[rev-vdW-DF2] BiSb3Se3Te3 (Cm, monoclinic): a-axis lattice constant = 7.294 Å, length of lattice vector b = 4.211 Å, c-axis length = 19.86 Å
[PBE+D3(BJ)] Ga3InS4 (P3m1, trigonal): a-axis lattice constant = 3.666 Å, c-axis length = 15.74 Å
[PBEsol] GeNi2SiSr2 (Pmm2, orthorhombic): a-axis lattice constant = 4.014 Å, length of lattice vector b = 4.617 Å, c-axis length = 6.897 Å
[PBE] aluminium nitride, (0001) biaxial strain, ε_∥ = -1.5%: a-axis lattice constant = 3.082 Å, c-axis length = 5.057 Å [measured: unstrained AlN (wurtzite, P63mc): a = 3.112, c = 4.982 Å]
[PBE] WSiC2 (P63mc), In substituting for Si, 1 in 8: a-axis lattice constant = 3.151 Å, c-axis length = 11.28 Å, average bond length at the dopant site (4 nearest neighbors) = 2.203 Å, volume change per atom = 2.958 %
[PBE] fluorite-type titanium(II) hydride, O_H, substituted fraction x = 1/16: a-axis lattice constant = 4.471 Å, average bond length at the dopant site (4 nearest neighbors) = 1.951 Å, volume change per atom = 3.337 %
[PBE] molybdenum(IV) telluride, atomically thin sheet: a-axis lattice constant = 3.545 Å, thickness excluding van der Waals radii = 3.613 Å
[PBEsol] AlCo (P-6m2, hexagonal), Fe_Co, substituted fraction x = 1/18: a-axis lattice constant = 2.708 Å, c-axis length = 3.747 Å, average bond length at the dopant site (12 nearest neighbors) = 2.576 Å, volume change per atom = 0.075 %
[PBE] As2CaNi2 (I4/mmm, tetragonal): a-axis lattice constant = 4.101 Å, c-axis length = 10.00 Å [measured: a = 4.055, c = 9.921 Å (collapsed-tetragonal ThCr2Si2-type, single crystal, 300 K, single-crystal XRD)]
[r2SCAN] AsIn4Sb3 (P-43m, cubic): a-axis lattice constant = 6.451 Å
[PBEsol] Ca2CuO2Br2, S substituting for Br in a sheet, 1 in 8: a-axis lattice constant = 3.818 Å, thickness excluding van der Waals radii = 5.987 Å, average bond length at the dopant site (5 nearest neighbors) = 2.716 Å, relative variation of the area per atom = 0.042 %
[r²SCAN+D3(BJ)] In4SSeTe2 (Cm, monoclinic): a-axis lattice constant = 17.37 Å, length of lattice vector b = 4.141 Å, c-axis length = 7.169 Å, crystal density = 5.368 g cm⁻³, average nearest-neighbor distance = 2.699 Å, ∠(a, c) of the conventional cell = 97.87 °